Q: What does DD-RSH-CAM give for AgSnGaF6 (P3)?
A: The computed band gap E_g is 6.7 eV.

Task: estimate the PET-OMat-S (machine-learned potential) result for FeRu2Co2Pt4 (Cm) (remark: without LO-TO splitting).
Answer: highest phonon wavenumber at q = 0 (without LO–TO splitting) 218 cm⁻¹

Task: estimate the DFT (LDA) result for Ru6Rh6CuNi3 (Fmm2) (remark: doubtful: it includes the strain energy of another functional's geometry).
Answer: E_form 0.1 eV per atom

Q: What does HSE06+D3(BJ) give for Re2VS4Te2 (P3m1)?
A: The max. atomic spin moment m_s is 1.256 μB.

Task: estimate the DFT-HSE06 result for Ca2YRuO6 (C2/m) (using the Ca2ScRuO6 cell parameters).
Answer: avg. NN distance r_NN 2.000 Å and average distance from the Y site to its 6 nearest neighbors 2.156 Å

Q: What does DFT-HSE06 give for ordered Cd0.25Mg0.75Se (Pmm2)?
A: The E_form is -1.2 eV per atom.

Q: What does DFT-r2SCAN give for Ge2C3 (C2/m)?
A: The crystal density is 5.540 g/cm³, the avg. NN distance r_NN is 1.766 Å, the unit-cell parameter a is 15.83 Å, the b lattice parameter is 3.135 Å, the lattice constant c is 4.561 Å and the lattice angle β of the conventional cell is 106.2 degrees.

Q: What does DFT-PBEsol give for BaZnInGa2 (Imm2)?
A: The electronic density of states near the Fermi level (within about 0.2 eV) is 0.363 states/eV per atom, the G_H is 30.85 GPa, the VRH-averaged elastic modulus E is 77.11 GPa, the ν_H is 0.249, the longitudinal acoustic velocity (polycrystalline average) is 3.744 km/s and the transverse acoustic velocity v_T in polycrystalline form is 2.163 km/s.

Task: estimate the DFT-r2SCAN result for Ta8Ru (I4/mmm).
Answer: average volume per atom 17 Å³ per atom

Task: estimate the DFT-r2SCAN result for Mg4Ge3Se5Te2 (R3m) (-2% biaxial strain in the (0001) plane).
Answer: computed band gap E_g 0.6 eV

Q: What does SevenNet-l3i5+D3(BJ) (machine-learned potential) give for Y2ZnSnO6 (C2/m)?
A: The B_0 is 132 GPa.

Task: estimate the DFT-PBEsol result for Ti5Ir7 (P-3m1) (using the Ti5Co7 cell parameters).
Answer: avg. NN distance r_NN 2.447 Å and mean first-shell distance ⟨R⟩ for the Ir site 2.540 Å

Q: What does DFT-r2SCAN give for ZrTiSi2Se2 (P4mm)?
A: The E_form is -1.1 eV per atom.

Task: estimate the DFT-r2SCAN result for Sr2CPNIBr (Pm).
Answer: mean first-shell distance ⟨R⟩ for the Sr site 3.151 Å

Task: estimate the GW (G0W0 from HSE06) result for BiY2FeO6 (R3) (remark: not the ground state).
Answer: computed band gap E_g 3.6 eV

Q: What does DFT (LDA) give for Ni3Fe (P6_3/mmc)?
A: The magnetic moment is 1.1 μB/atom.
Experimentally, Fe0.25Ni0.75 (Pm-3m) has a saturation moment per atom of 1.22 μB (single crystal, 300 K, atomically ordered, volume magnetization).

Task: estimate the DFT-HSE06 result for half-Heusler ZrNiSn (F-43m).
Answer: computed band gap E_g 0.6 eV
When it is measured, the band gap is 0.46 eV (activation of high-temperature resistivity).

Task: estimate the DFT-r2SCAN result for C6HI2N3O6 (C2) (P = 1.5 GPa).
Answer: computed band gap E_g 2.0 eV

Task: estimate the PET-OMAD-S (machine-learned potential) result for W2Pt2AlCu (P21/m) (-3% biaxial strain in the (001) plane, other dimensions held).
Answer: ΔE vs. the undeformed cell 44.62 meV atom⁻¹ and mean biaxial stress (tension positive) -18.10 GPa

Task: estimate the DFT-r2SCAN result for YAu4Li2 (I4/mmm) (on the lattice of YAu4Ag2).
Answer: R(589 nm) 51.32 %, optical constant n at 589 nm 2.455, extinction coefficient k at 589 nm 2.870, optical constant n at 193 nm 0.925 and extinction coefficient k at 193 nm 1.739

Q: What does PET-OMat-S (machine-learned potential) give for Pb4PSbBr2 (P2/m) (remark: without LO-TO splitting)?
A: The highest phonon wavenumber at q = 0 (without LO–TO splitting) is 189 cm⁻¹.

Task: estimate the SevenNet-0 (machine-learned potential) result for Fe9Co2Pd (P4/mmm).
Answer: average volume per atom 12 Å³ per atom

Task: estimate the DFT-r2SCAN result for NaCu3S2 (R-3m).
Answer: E_form -0.4 eV per atom

Q: What does DFT (LDA) give for Cs2MgGeS4 (I-42m)?
A: The computed band gap E_g is 2.6 eV.